First-principles data

When ZrSiGe2 (P-4m2, tetragonal) is calculated with LDA, the density of states within about 0.2 eV of the Fermi level is 0.670 states/eV per atom and the mean Fermi velocity is 2.853 10⁵ m/s. We ran PET-MAD-S 1.6+D3(BJ) (machine-learned potential) on 3C-SiC (F-43m, cubic) and found that its energy relative to the R3m structure is -2.53 meV/atom. We ran r2SCAN on Zn3P2 (Pn-3m, cubic) (under an applied pressure of 1.5 GPa) and found that its volume is 17.7 Å³ per atom. In experiments on Zn3P2 (P42/nmc) at ambient pressure, the volume is 18.59 Å³/atom (diffraction). We ran PBE on a two-dimensional structure of Sb2TaNbS8 (-1% in-plane biaxial strain) (remark: doubtful) and found that its work function is 5.59 eV. When Ga3In3N4As2 (P3m1, trigonal) is calculated with PBE, the density of states within about 0.4 eV of the Fermi level is 0.158 states/eV per atom. We ran PBE on HfSnGe2 (R3m, rhombohedral) and found that its lowest optical phonon at the zone centre (negative if imaginary) is 20.66 cm⁻¹. When GaAlPN (Pm, monoclinic) is calculated with PBEsol, the mean distance from the N site to its 4 nearest neighbours is 1.982 Å. We ran HSE06@PBE on Ga5InN6 (Cm) and found that its computed band gap is 2.43 eV. We ran MACE-MPA-0+D3(BJ) (machine-learned potential) on AlGaCu2S4 (I-4, tetragonal) and found that its formation energy is -0.77 eV per atom. We ran SevenNet-l3i5+D3(BJ) (machine-learned potential) on Gd2O2Te (I4/mmm) and found that its volume is 19.3 Å³ per atom. As measured, it has a volume of 19.67 Å³/atom (diffraction). When Nb2S2TeSe (R3m) (-1.5% biaxial strain in the (0001) plane) is calculated with PBE+D3(BJ), the strain normal to the (0001) plane is 0.335 %. When BaAl2HfO6 (P4/mmm) is calculated with PBEsol, the hole mass (harmonic mean over directions) is 2.137 m_e. We ran HSE06@PBE on α-Ga4GeO8 (C2/m) (+2.25% shear strain between [010] and [001]) and found that its computed smallest direct gap is 4.101 eV. We ran PBEsol on SrPdO2 (P4/mmm) (remark: doubtful) and found that its density of states within about 0.2 eV of the Fermi level is 0.516 states/eV per atom. When SnZn2GeO6 (R3, rhombohedral) ((10-10)-plane biaxial strain: +1.6%) is calculated with PBEsol, the electron effective mass is 0.19 electron masses. We ran GFN1-xTB (tight binding) on SnSi3 (Pm, monoclinic) and found that its lowest optical phonon at the zone centre (negative if imaginary) is 19.28 cm⁻¹. We ran PBE on Sn3Si2C3 (Amm2, orthorhombic) and found that its lowest optical phonon at the zone centre (negative if imaginary) is -77.79 cm⁻¹. We ran vdW-DF-cx on PtSTe (P3m1) (at 1.5 GPa) and found that its density of states within about 0.2 eV of the Fermi level is 0.284 states/eV per atom and its mean Fermi velocity is 4.904 10⁵ m/s. When SnPdMgLi (F-43m, cubic) is calculated with PBEsol, the density of states within about 0.2 eV of the Fermi level is 0.266 states/eV per atom, the mean Fermi velocity is 9.763 10⁵ m/s, the shear modulus (Hill average) is 41.63 GPa, the Young's modulus (Hill average) is 107.1 GPa, the elastic constant C11 is 108.8 GPa and the elastic constant C12 is 70.73 GPa. When Hg4Te3Se (P-43m, cubic) is calculated with Stillinger-Weber (force field), the volume is 32.2 Å³ per atom. When AlKRb2F6 (Fm-3m, cubic) is calculated with PBEsol, the electron effective mass is 0.49 electron masses. We ran PBE on Pd3Co3GeSi2 (P-6) (remark: doubtful: it includes the strain energy of another functional's geometry) and found that its formation energy is -0.41 eV per atom. We ran PET-OMat-S (machine-learned potential) on InSbSTe2 (R3m, rhombohedral) and found that its volume is 29.6 Å³ per atom. We ran GW (G0W0 from PBE) on Al4P3As (I-42m, tetragonal) and found that its computed smallest direct gap is 2.249 eV. When Cu2AgNi (P4mm, tetragonal) is calculated with EAM (force field), the lowest optical phonon at the zone centre (negative if imaginary) is 91.19 cm⁻¹. When SbI3Cl8 (P-1, triclinic) (+1% [100] uniaxial strain) is calculated with MACE-MPA-0+D3(BJ) (machine-learned potential), the volume is 33.1 Å³ per atom. When unstrained SbI3Cl8 (P-1) is measured, the volume is 31.29 Å³/atom (diffraction). We ran r2SCAN on wurtzite AlSb and found that its energy relative to the zinc blende structure is 7.44 meV/atom. We ran PBE on CuNaO (I4/mmm, tetragonal) ((001)-plane biaxial strain: -3.6%) and found that its lattice constant a is 8.570 Å, its lattice constant c is 4.853 Å, its density is 3.821 g/cm³, its mean distance to the nearest neighbour is 1.983 Å, its shortest distance from Na to its first shell of neighbours is 2.299 Å and its longest distance from Na to its first shell of neighbours is 2.432 Å. In experiments on unstrained CuNaO (I4/mmm), a = 8.87, c = 4.67 Å (diffraction). When NiScLuO4 (I4mm, tetragonal) is calculated with PBEsol, the density is 7.623 g/cm³, the mean distance to the nearest neighbour is 1.927 Å, the lattice constant a is 3.629 Å, the lattice constant c is 11.34 Å and the mean distance from the Lu site to its first shell of neighbours is 2.057 Å. We ran MACE-MPA-0 (machine-learned potential) on Ba3Ti2SnO9 (Cm) and found that its bulk modulus is 108 GPa. When Pb2SSe (P4/nmm, tetragonal) is calculated with rVV10, the volume is 28.9 Å³ per atom. When CaF2-type NiSi2 is calculated with PBEsol, the elastic constant C44 is 75.65 GPa.